Simulation summary

ScTi3N4 in Pm-3m; r2SCAN meta-GGA; r2SCAN resistivity of a square wire of width 8 nm at 300 K, including any spin-orbit correction 24.9 μΩ·cm; τ_Drude (300 K, r2SCAN, SOC-corrected where applicable) 5.6 fs; Ziman resistivity ρe-ph at T = 77 K (r²SCAN plus SOC correction, if any) 1.53 μΩ·cm; plasma frequency ωp (r²SCAN, with any spin-orbit correction) 6.80 eV; phonon-limited TCR at 300 K 0.433 % per K; resistivity anisotropy ρ_max/ρ_min (r2SCAN, with any spin-orbit correction) 1.00
KHgAs in P63/mmc; r2SCAN+rVV10; net magnetization 0.00 μB/atom
tellurium tetrafluoride in P212121; HSE06+D3; computed bandgap 5.61 eV
LiMg3Ga in Cmcm; r2SCAN meta-GGA; mean atomic volume 19.1 Å³ per atom
Sc2ZnN in P63/mmc; r2SCAN meta-GGA; net magnetization 0.00 μB/atom
orthorhombic perovskite magnesium metagermanate; HSE06 hybrid DFT; computed bandgap 4.99 eV [experimental value: MgGeO3 (Pbca): optical gap 5.68 eV (polycrystal, 295 K, diffuse reflectance)]
ordered Mg0.5Zn0.5Te in I-42d, temperature: 900, bands: hse06, carriers: electrons, doping: 19; phonons at Γ and the response to a field (r2SCAN+rVV10); low-frequency dielectric constant used as input to AMSET 8.7; ħω_po 29 meV
ErWC2 in Pnma; r2SCAN meta-GGA; K0 224 GPa
LiSbO3 in R3c; r2SCAN meta-GGA; mean atomic volume 10.2 Å³ per atom [experimental value: LiSbO3 (Pnna): volume 10.78 Å³/atom (diffraction)]
KCaBiCl6 in P-31c; phonons at Γ and the response to a field (r2SCAN); low-frequency dielectric constant used as input to AMSET 7.1; ħω_po 24 meV
ordered In0.2Al0.8Sb in Imm2; derived from AMSET without the carriers' screening of phonons (r2SCAN's bands fitted to HSE06's, with spin-orbit coupling), and from the phonons' Boltzmann equation (r2SCAN+rVV10); p-type zT_max at 600 K with κ_lat extrapolated from 300 K 0.179
Mg7Tl2 in P-31m, (10-10) surface; r2SCAN meta-GGA; vacuum work function 3.61 eV
2H delafossite silver aluminate; r2SCAN meta-GGA; r2SCAN phonon thermal conductivity in the a direction at 300 K from Boltzmann transport theory 44.91 W/mK; κph(300 K) parallel to b from the Peierls–Boltzmann equation at the r²SCAN level 44.91 W/mK; κL,c(300 K) from DFT (r2SCAN) + phonon BTE 38.79 W/mK; phonon MFP at 50% of cumulative κL at 300 K from the Boltzmann transport equation with r2SCAN 43.3 nm; lattice contribution to the thermal conductivity at 300 K (directional average, single isotope per element, r2SCAN + BTE) 43.49 W/mK; four-phonon (4ph) share of scattering among the phonons responsible for heat transport at 300 K from the Peierls–Boltzmann equation in r2SCAN 12.1 %
MgHgZn2Se4 in I-42m; r2SCAN meta-GGA; K0 57 GPa
MgNi2F6 in P-31m, temperature: 300, mass of: Mg, mass: 87.6; Boltzmann equation in r2SCAN+U, with Mg's mass set to 87.6 (remark: without scattering by spins); b-axis κL at 300 K (r2SCAN+U, phonon BTE, one element's mass altered) 10.03 W/mK; κL along c at 300 K (r2SCAN+U BTE, modified mass for one element) 8.88 W/mK
magnesium chromate in Cmcm; r2SCAN meta-GGA; r2SCAN phonon thermal conductivity in the a direction at 300 K from Boltzmann transport theory 13.33 W/mK; κph(300 K) parallel to b from the Peierls–Boltzmann equation at the r²SCAN level 8.27 W/mK; κL,c(300 K) from DFT (r2SCAN) + phonon BTE 7.33 W/mK; phonon MFP at 50% of cumulative κL at 300 K from the Boltzmann transport equation with r2SCAN 22.8 nm; lattice contribution to the thermal conductivity at 300 K (directional average, single isotope per element, r2SCAN + BTE) 9.74 W/mK; four-phonon (4ph) share of scattering among the phonons responsible for heat transport at 300 K from the Peierls–Boltzmann equation in r2SCAN 8.4 %